Calculations on rhombohedral ZnPd2Lu4Mg in R-3m, rhombohedral with MACE-MPA-0 (machine-learned potential) yield a volume of 22 Å³ per atom. With GGA-PBE, we obtain for tetragonal Pd2SrAs2 in I4/mmm, tetragonal (pressurized to 8 GPa) a volume of 19 Å³ per atom. With GGA-PBE, we obtain for hexagonal LiYSi in P-62m, hexagonal a volume of 20 Å³ per atom. Calculations on tetragonal ZrHfBa2O6 in P4/mmm, tetragonal (uniaxial [001] strain of +0.75%) with GGA-PBE yield a volume of 15 Å³ per atom. Calculations on SrCaTi2O6 in I-42m (-3.6% biaxial strain in the (001) plane) with GGA-PBEsol yield a volume of 11 Å³ per atom. With r²SCAN, we obtain for monoclinic MoW2Nb in Pm, monoclinic a volume of 16 Å³ per atom. Experimentally, PdFe3 (Pm-3m) has a volume of 13.91 Å³/atom (diffraction). Calculations on L12 PdFe3 in Pm-3m with GGA-PBE yield a volume of 13 Å³ per atom. As measured, unstrained BaTiO3 (Amm2) has a volume of 12.87 Å³/atom (diffraction). With MACE-MPA-0 (machine-learned potential), we obtain for orthorhombic barium titanate in Amm2, orthorhombic (uniaxial [010] strain of +2%) a volume of 14 Å³ per atom. Calculations on trigonal SnSiGe2 in P3m1, trigonal (+2% (0001) biaxial strain) with PET-MAD-S 1.6 (machine-learned potential) yield a volume of 26 Å³ per atom. Calculations on NbP in I41md with r²SCAN yield a volume of 16 Å³ per atom. Calculations on tetragonal Al4Cu3Ni in P4/mmm, tetragonal (+0.75% (110) biaxial strain) with GGA-PBEsol yield a volume of 13 Å³ per atom. With GGA-PBE, we obtain for orthorhombic InLiOTe in Pmm2, orthorhombic (-0.75% (001) biaxial strain) a volume of 22 Å³ per atom. Calculations on monoclinic Cd2YKCl8 in Cm, monoclinic with GGA-PBEsol yield a volume of 27 Å³ per atom. With r²SCAN, we obtain for rhombohedral thallium bismuth telluride in R-3m, rhombohedral a volume of 36 Å³ per atom. Measurements on ZrP2 (Pnma) find a volume of 16.69 Å³/atom (diffraction). Calculations on orthorhombic zirconium diphosphide in Pnma, orthorhombic with GGA-PBEsol yield a volume of 16 Å³ per atom. In the lab, unstrained FeCo (Pm-3m) shows a volume of 11.66 Å³/atom (diffraction). With PET-OMat-S (machine-learned potential), we obtain for orthorhombic FeCo in Cmmm, orthorhombic (uniaxial [100] strain of +4.5%) a volume of 12 Å³ per atom. Calculations on rhombohedral SnZn2GeO6 in R3, rhombohedral (pressurized to 4 GPa) with GGA-PBEsol yield a volume of 10 Å³ per atom. When GaN (P63mc) is measured, the volume is 11.52 Å³/atom (diffraction). Calculations on α-gallium nitride with PET-OMAD-S (machine-learned potential) yield a volume of 11 Å³ per atom. Calculations on monoclinic NbTaLi2O6 in C2, monoclinic (uniaxial [010] strain of +3.6%) with SevenNet-l3i5+D3(BJ) (machine-learned potential) yield a volume of 12 Å³ per atom. With PW91, we obtain for orthorhombic CuMgPCl in Pmm2, orthorhombic (uniaxial [100] strain of -0.75%) a volume of 23 Å³ per atom. With LDA, we obtain for antiperovskite TlY3C a volume of 22 Å³ per atom. With SevenNet-0 (machine-learned potential), we obtain for tetragonal Cu4PtRuCo2 in P4mm, tetragonal a volume of 12 Å³ per atom. Calculations on monoclinic Sn2CdMgO4 in Pm, monoclinic with MACE-MPA-0 (machine-learned potential) yield a volume of 16 Å³ per atom. When unstrained LiCu2P2 (I4/mmm) is measured, the volume is 14.43 Å³/atom (diffraction). Calculations on LiCu2P2 in I4/mmm (-1.2% uniaxial strain along [001]) with GGA-PBE yield a volume of 14 Å³ per atom. Calculations on monoclinic Mo2WNb2 in C2/m, monoclinic (uniaxial [010] strain of +1.2%) with PET-MAD-S 1.6 (machine-learned potential) yield a volume of 17 Å³ per atom. With LDA, we obtain for monoclinic Cu5Ni in C2/m, monoclinic (+1% (001) biaxial strain) a volume of 11 Å³ per atom. Calculations on tetragonal Mg2SSe in P-4m2, tetragonal (+3.6% (001) biaxial strain) with r²SCAN yield a volume of 25 Å³ per atom. Experiment gives Sr2CuTeO6 (I4/m) a volume of 12.49 Å³/atom (diffraction). Calculations on double perovskite strontium copper tellurate with MACE-MPA-0 (machine-learned potential) yield a volume of 13 Å³ per atom. With AM05, we obtain for orthorhombic SiGe in Imm2, orthorhombic a volume of 22 Å³ per atom. Experimentally, Nb3Sn (Pm-3n) at ambient pressure has a volume of 18.42 Å³/atom (diffraction). Calculations on cubic niobium-tin (pressurized to 6 GPa) with r²SCAN yield a volume of 18 Å³ per atom. With GGA-PBEsol, we obtain for orthorhombic HgZnAu2Ca3Sr3 in Amm2, orthorhombic (+1.2% (001) biaxial strain) a volume of 30 Å³ per atom. With GGA-PBE, we obtain for trigonal GaInSb2 in P3m1, trigonal a volume of 34 Å³ per atom.